First-principles data

crystal & symmetry & case & functional & remark & result & experimental value \\
\hline
BaHfSb2O8 & C2/m, no. 12 & (001) in-plane biaxial strain of +1.5%, no out-of-plane cell relaxation & LDA & doubtful & harmonic average of the effective mass of holes over crystal directions 3.545 m0 & - \\
Mn3Ge & P6_3/mmc, no. 194 & - & LDA & - & electronic density of states near the Fermi level (within about 0.2 eV) 1.454 states/eV per atom; spin polarization near EF 52.26 %; largest on-site spin moment 1.210 μ_B & ordered moment = 2.5 μB (for Mn, roughly, at 100 K, by neutron diffraction, on a powder) \\
Ba5SrLa2Zn8 & I4/mmm & - & PET-MAD-S 1.6 (machine-learned potential) & - & arithmetic mean of the Voigt and Reuss shear moduli 16.41 GPa; Young's modulus (Voigt–Reuss–Hill average) 41.46 GPa; elastic modulus C11 53.10 GPa; elastic modulus C12 15.24 GPa; elastic modulus C13 19.44 GPa; elastic modulus C33 48.22 GPa & - \\
Cu2Zn2F7 & C2/m, no. 12 & - & SevenNet-l3i5 (machine-learned potential) & - & average volume per atom 14.6 Å³ per atom & - \\